Simulation summary

Crystal; Symmetry; Case; expt.; Functional; Remark; Result
cadmium oxide (CdO); No. 225; with the lattice vectors of CaO; -; PET-MAD-S 1.6 (machine-learned potential); -; "GH 44.34 GPa; aggregate Young's modulus Y (VRH) 117.5 GPa; elastic modulus C11 153.8 GPa; elastic modulus C12 90.61 GPa; elastic modulus C44 55.66 GPa; νH 0.325"
antiperovskite PbCa3O; -; -; -; DFT-HSE06; -; computed energy gap 0.39 eV
Cd7HgS6Te2; No. 156; -; -; SevenNet-0 (machine-learned potential); without LO-TO splitting; highest Γ-point phonon frequency 269 1/cm
Ge3Si5; No. 156; -1.5% biaxial (0001) strain at constant perpendicular cell length; -; DFT-PBEsol; -; "mean NN distance 2.356 Å; d_min(Ge–first shell) 2.366 Å; maximum first-shell Ge–neighbour separation r_max 2.449 Å"
calcium orthostannate (Ca2SnO4); No. 55; uniaxial strain ∥ [001]: -0.5%; -; DFT-PBE; without LO-TO splitting; highest Γ-point phonon frequency 582 1/cm
ZrTi2HfN4; No. 156; at 4.5 GPa; -; DFT-PBE; -; volume per atom 10.6 Å^3/atom
SnSiO4; No. 18; -; -; MACE-MPA-0 (machine-learned potential); -; ΔHf -2.13 eV/atom
ZnPdNi3Co3; No. 99; -; -; AM05; -; "average DOS within approximately ±0.2 eV of the Fermi level 1.207 states/eV per atom; spin polarization around the Fermi energy -70.81 %; largest on-site spin moment 1.683 Bohr magnetons"
alpha-quartz SiO2; P3221; -; -; BKS (force field); -; ΔE relative to C2/c -47.29 meV/atom
Mo4S7Se; No. 156; -1.5% biaxial strain parallel to (0001); -; PBE+D3(BJ); -; "hole effective mass (harmonic mean over directions) 1.128 m₀; ΔE vs. the undeformed cell 7.340 meV/atom; average in-plane stress (tensile positive) -4.338 GPa"
Hg2GeSe4; No. 82; +1.5% biaxial strain parallel to (100); unstrained Hg2GeSe4 (I-4): volume = 25.93 Å³/atom (diffraction); DFT-r2SCAN; -; volume per atom 27.6 Å^3/atom
SnCdCu2Te4; No. 121; at 1 GPa; -; PET-MAD-S 1.6 (machine-learned potential); -; volume per atom 29.7 Å^3/atom
MnInZnO4; No. 74; -; -; PBE+U; -; largest on-site spin moment 3.900 Bohr magnetons
BiGe2SbS5; -; sheet, +0.75% biaxial strain in its plane; -; DFT-r2SCAN; doubtful; electron affinity 4.97 eV
BeCd2HgTe4; Pm; +1.5% biaxial strain in the (010) plane, other dimensions held; -; AM05; -; me* 0.06 m₀
Au3K3Sb2; No. 166; uniaxial strain ∥ [0001]: -1.5%; unstrained Au3K3Sb2 (R-3m): volume = 29.83 Å³/atom (diffraction); PET-OMat-S (machine-learned potential); -; volume per atom 31.8 Å^3/atom
trigonal selenium; No. 154; +1.6% biaxial strain parallel to (0001); -; optB88-vdW; -; lowest zone-centre optic mode frequency (negative when imaginary) 111.4 1/cm
AlGa2NAs2; No. 119; -; -; DFT-PBEsol; -; "GH 46.13 GPa; aggregate Young's modulus Y (VRH) 118.3 GPa; elastic modulus C11 162.6 GPa; elastic modulus C12 44.44 GPa; elastic modulus C13 67.29 GPa; elastic modulus C33 132.1 GPa"
Hg2Ag2Cl3Br; No. 25; -; -; PBE+D3; -; average DOS within approximately ±0.2 eV of the Fermi level 0.132 states/eV per atom
CrMoS4; No. 187; -1.2% biaxial strain parallel to (0001); -; DFT (LDA); -; "ΔE vs. the undeformed cell 4.333 meV/atom; average in-plane stress (tensile positive) -3.707 GPa"
W3MoSe4Te4; Pm; +3.6% shear strain between [001] and [010]; -; r2SCAN+rVV10; -; "ΔE vs. the undeformed cell 1.351 meV/atom; shearing stress 0.485 GPa"
In6PAs5; P3m1; +1.2% biaxial strain in the (0001) plane; -; DFT-r2SCAN; -; lowest zone-centre optic mode frequency (negative when imaginary) 29.59 1/cm
B2NP; No. 8; -; -; GFN1-xTB (tight binding); -; lowest zone-centre optic mode frequency (negative when imaginary) 217.2 1/cm
MoTeO4; Cmmm; -; -; DFT-PBEsol; -; magnetic moment 0.33 μB per atom
ruthenium(III) bromide (RuBr3); -; two-dimensional crystal; -; PET-OMat-S (machine-learned potential); without LO-TO splitting; highest Γ-point phonon frequency 225 1/cm
YScN2; No. 123; -; -; DFT-PBE; -; bulk elastic modulus 174 GPa
Ni2Pt2GeSi3; No. 6; +0.8% biaxial strain parallel to (001); -; PET-OMat-S (machine-learned potential); -; volume per atom 14.3 Å^3/atom
NbTaN2; No. 6; uniaxial strain ∥ [100]: +2%; -; DFT-PBEsol; -; "average DOS within approximately ±0.4 eV of the Fermi level 0.133 states/eV per atom; ΔE vs. the undeformed cell 5.867 meV/atom; tension-positive uniaxial stress 8.488 GPa"
SnSi3C4; No. 8; -; -; DFT-r2SCAN; -; ΔHf 0.81 eV/atom
VGeAl; No. 43; -; -; SevenNet-l3i5 (machine-learned potential); -; lowest zone-centre optic mode frequency (negative when imaginary) 104.8 1/cm
NbZrHfN3; No. 156; +1.6% biaxial strain parallel to (0001); -; DFT-r2SCAN; -; "average DOS within approximately ±0.2 eV of the Fermi level 0.335 states/eV per atom; ΔE vs. the undeformed cell 7.909 meV/atom; average in-plane stress (tensile positive) 6.934 GPa"
SnMg2GeO6; No. 146; +2% biaxial (11-20) strain at constant perpendicular cell length; -; SCAN; -; computed energy gap 2.45 eV